optB86b-vdW run on lead tin telluride Pb3SnTe4 (space group R-3m, rhombohedral) (remark: doubtful: it includes the strain energy of another functional's geometry) finished: heat of formation = -0.38 eV per atom
PET-MAD-S 1.6+D3(BJ) (machine-learned potential) run on 1T-stannic sulfide, -3% biaxial strain in the (0001) plane finished: mean phonon thermal conductivity κph at a temperature of 300 K = 12.29 W/mK, κL (⊥ c, 300 K) = 17.86 W/mK, κph ∥ c at 300 K = 1.163 W/mK, orientation-averaged phonon thermal conductivity at 300 K for isotopically pure material = 12.70 W/mK [experiment: SnS2 (P-3m1): thermal conductivity 3.45 W/(m K) (nanostructure, 16 nm, in the basal plane, 295 K, microfabricated thermoelectric measurement platform)]
r2SCAN+rVV10+SOC run on intermetallic Sr2PdZn (space group R3m, rhombohedral) finished: heat of formation = -0.45 eV per atom
HSE run on intermetallic Mg2Zr2Hg (space group I4/mmm, tetragonal) finished: second-order elastic constant C33 = 84.62 GPa, second-order elastic constant C44 = 65.70 GPa, VRH Poisson's ratio = 0.320